First-principles data

HSE06@PBE run on GaTe, two-dimensional structure, isotropic in-plane strain of +2.4% finished: calculated lowest direct band-gap energy E_dir = 2.147 eV
DFT (PBEsol) run on monoclinic HfO2 (P21/c), +1.2% biaxial strain in the (001) plane finished: lattice constant a = 5.139 Å, unit-cell parameter b = 5.219 Å, lattice parameter c = 5.197 Å, D_calc = 10.19 g/cm³, ⟨dNN⟩ = 2.083 Å, minimum distance from O to its nearest neighbors = 2.054 Å [measured: HfO2 (P21/c): a = 5.116, b = 5.172, c = 5.295 Å (on the paper's own axes); unstrained HfO2 (monoclinic, baddeleyite type, P21/c): density = 10.108 g/cm³ (298 K, X-ray density)]
EAM (force field) run on 2H-Ag finished: atomic volume = 17.2 Å3/atom [measured: volume = 17.81 Å³/atom (diffraction)]
DFT (PBE) run on Sr₂TlAsI₂ (P6̄m2), biaxially strained by +2.25% in the (0001) plane (remark: without LO-TO splitting) finished: highest Γ-point phonon frequency = 159 1/cm
GFN1-xTB (tight binding) run on CuAu-ordered Ga₀.₅Al₀.₅As (P4̄m2) finished: bulk modulus B = 62 GPa
DFT (PBEsol) run on PtPdNi₂Ge₄ (Pm), biaxially strained by +0.75% in the (001) plane finished: first-shell Pt bond distance (max.) = 2.911 Å, εzz (z normal to the (001) plane) = -0.911 %
rev-vdW-DF2 run on GaPbTe (R-3m) finished: lattice constant a = 3.962 Å, lattice parameter c = 42.70 Å, D_calc = 6.944 g/cm³, ⟨dNN⟩ = 2.739 Å, minimum distance from Ga to its nearest neighbors = 2.670 Å, first-shell Ga bond distance (max.) = 2.875 Å
PET-OMat-S (machine-learned potential) run on Na₂Zn₂CSe (P4mm) finished: c44 = 3.48 GPa, Poisson's ratio (Voigt–Reuss–Hill average) = 0.360, isotropic aggregate VP = 3.850 km s⁻¹, shear sound speed (polycrystalline) = 1.802 km s⁻¹, θD^el = 229.2 K
rigid-ion Morse (force field) run on ordered Ge₀.₇₅Si₀.₂₅O₂ (Pmm2) finished: total energy with respect to the Immm-ordered phase = 0.420 meV per atom
PBE+D3 run on Ge3Si3N8 (R3), -2.4% uniaxial strain along [0001] (remark: doubtful) finished: directional harmonic mean hole mass ⟨1/mh*⟩⁻¹ = 1.337 m0
LAK run on Ga₅SbSe₉, two-dimensional structure (remark: doubtful: it includes the strain energy of another functional's geometry) finished: ΔEf = -0.47 eV per atom
GFN1-xTB (tight binding) run on beta-Si₃N₄, biaxially strained by -1% in the (0001) plane finished: directional harmonic mean hole mass ⟨1/mh*⟩⁻¹ = 1.629 m0, E_strained − E_unstrained = 2.914 meV per atom, average in-plane stress (tensile positive) = -4.162 GPa
PBE+U run on CaCo3VO8 (R-3m) finished: calculated band gap on the k-point mesh, which may exceed the true gap (0 if below 0.1 eV) = 0.58 eV
DFT (PBEsol) run on ScRh₆C₂Se₂ (Pm), biaxially strained by +2% in the (010) plane finished: first-shell Sc bond distance (max.) = 2.534 Å, εzz (z normal to the (010) plane) = -2.544 %
PBEsol+D3(BJ) run on spinel Sn₃N₄ (Fd3̄m) finished: calculated lowest direct band-gap energy E_dir = 0.304 eV [measured: band gap = 1.55 eV (γ, spinel)]
MACE-MPA-0 (machine-learned potential) run on Fe₄CoPtNi₂ (P4/mmm) finished: lowest Γ-point phonon frequency excluding acoustic modes (imaginary reported as negative) = -87.25 1/cm
DFT (PBEsol) run on Al6P5As (C222) finished: CBM effective mass = 0.31 m0
WC run on Na6PBi (P-6m2) finished: lowest Γ-point phonon frequency excluding acoustic modes (imaginary reported as negative) = 58.87 1/cm
DFT (PBEsol) run on Al₃As₂Sb (P3m1) finished: θD^el = 338.4 K, directional harmonic mean hole mass ⟨1/mh*⟩⁻¹ = 0.228 m0
DFT (PBE) run on MnCoPdPt (Pmm2), in the MnCoPdNi lattice finished: net magnetization = 1.51 μB/atom
MACE-MPA-0 (machine-learned potential) run on B₂NP (P3m1), uniaxial ε_[11̄00] = +1%, ε⊥ = 0 finished: E_strained − E_unstrained = 0.777 meV per atom, uniaxial stress (tension positive) = 2.759 GPa
HSEsol+SOC run on ordered Ga₀.₅Al₀.₅Sb (P3m1) finished: calculated VBM–CBM gap = 0.58 eV
PET-OMat-S (machine-learned potential) run on D019 Ti3Ga (P63/mmc), -1.5% biaxial strain in the (0001) plane finished: atomic volume = 16.0 Å3/atom [measured: unstrained Ti3Ga (P63/mmc): volume = 16.54 Å³/atom (diffraction)]
DFT (PBE) run on ZnS (P6₃/mmc) (remark: doubtful: it includes the strain energy of another functional's geometry) finished: total energy with respect to the P63mc structure (form 1) = 337.4 meV per atom
MACE-MPA-0 (machine-learned potential) run on AuCuMn₂Sb₂ (Cm) finished: atomic volume = 20.8 Å3/atom
PBE+U run on LiCoMn3O8 (R-3m) finished: maximum site-projected spin moment = 3.160 Bohr magnetons
r²SCAN+rVV10 run on GeSb₂Te₄ (I4̄m2) (remark: doubtful: it includes the strain energy of another functional's geometry) finished: ΔEf = 0.01 eV per atom [measured: GeSb2Te4 (phase not stated): formation enthalpy = -92 kJ/mol]
rSCAN run on ZrCr₂MoN₄ (P3m1) (remark: not the ground state) finished: net magnetization = 0.71 μB/atom
GW (G0W0 from PBE) run on ordered Sn₀.₅Ge₀.₅O₂ (F4̄3m) finished: calculated lowest direct band-gap energy E_dir = 4.216 eV
DFT-LDA run on Pb2TiVO6 (Pmm2) finished: ΔEf = -2.40 eV per atom
LDA (VWN) run on Mo3Co (P4/mmm), on the lattice of Fe3Co finished: electronic DOS in a window of about ±0.2 eV centered on the Fermi energy = 1.196 states/eV per atom, average vF = 3.750 10⁵ m/s, spin polarization around the Fermi energy = -8.93 %, maximum site-projected spin moment = 0.598 Bohr magnetons
PBE+U run on V₄Al₆O₁₅ (P1) finished: atomic volume = 13.6 Å3/atom